Computed values

1. Sr2NH (P-3m1): HSE06 energy of formation -0.56 eV per atom
2. Ti6BP2 (P-62m): rev-vdW-DF2 energy of formation -0.98 eV per atom
3. BaMgF2 (R-3m): HSE06 (remark: doubtful: it includes the strain energy of another functional's geometry) energy of formation -2.76 eV per atom
4. BaAlGaO4 (Cc): PBEsol energy of formation -2.67 eV per atom
5. TaHfCN (R3m): PBEsol energy of formation -1.22 eV per atom
6. FePt (P4/nmm): AM05 (remark: doubtful: it includes the strain energy of another functional's geometry) energy of formation -0.11 eV per atom [expt.: FePt (P4/mmm): formation enthalpy = -46 kJ/mol (high-temperature direct synthesis calorimetry)]
7. ordered Ga0.5Al0.5Bi (R3m): rSCAN (remark: doubtful: it includes the strain energy of another functional's geometry) energy of formation -0.04 eV per atom
8. VNO (I41md): RPA@r2SCAN energy of formation -1.26 eV per atom
9. Al5PAsSb3 (R3m): r²SCAN energy of formation -0.37 eV per atom
10. Hg3SSe2 (Cmc21): PBEsol energy of formation -0.20 eV per atom
11. Ba2Ag (I4/mmm): HSE06 energy of formation -0.16 eV per atom
12. Mg3ZrTi2N6 (C2/m): RPA@r2SCAN energy of formation -1.44 eV per atom